Simulation summary

Compound; Space group; System; Method; Remark; Result; measured
W2SiGe; Pmmm; -; DFT-PBE; -; V/N 15.3 A^3/atom; -
AgCuIn₄; I422; -; r2SCAN+D3(BJ); -; density of states N(E) averaged over approximately EF ± 0.2 eV 0.359 states/eV per atom; -
Cu₃IrN; Pm3̄m; -; SevenNet-0 (machine-learned potential); -; formation energy from the elements 0.51 eV/atom; -
HfN₂Nb; P3m1; -; DFT-PBE; doubtful; average distance from the Hf site to its 4 nearest neighbors 2.087 Å; -
BYNO; Fm3̄m; biaxially strained by -2% in the (111) plane; LAK; -; calculated smallest valence-to-conduction band gap at the same k-point 3.472 eV; unstrained Ba2YNbO6 (Fm-3m): band gap = 3.8 eV (powder, diffuse reflectance)
Al₂O₆TiY; P4/mmm; under 20 GPa pressure; DFT-PBEsol; -; V/N 8.9 A^3/atom; -
CoRh; P4/mmm; -; RPBE; -; V/N 12.9 A^3/atom; -
MgZn4S3Se2; R3m; -; vdW-DF-cx; -; formation energy from the elements -0.87 eV/atom; -
Ga₃InSb₄; P3m1; -; DFT (r2SCAN); without LO-TO splitting; top zone-centre optical mode 217 1/cm; -
TeMoO6; P4/mmm; -; DFT-PBE; -; "theoretical density 4.814 g cm⁻³; nearest-neighbor distance averaged over all atoms 1.900 Å; lattice parameter a 3.806 Å; lattice parameter c 7.607 Å; average distance from the Te site to its 6 nearest neighbors 1.905 Å"; -
hexagonal boron nitride; -; -; rev-vdW-DF2; -; B0 139 GPa; bulk modulus = 36.5 GPa (hexagonal)
alpha-quartz silica; -; under 10 GPa pressure; HSE06@PBE; -; calculated smallest valence-to-conduction band gap at the same k-point 8.309 eV; SiO2 (P42/mnm) at ambient pressure: optical gap = 8.75 eV (single crystal, 290 K, optical absorption threshold)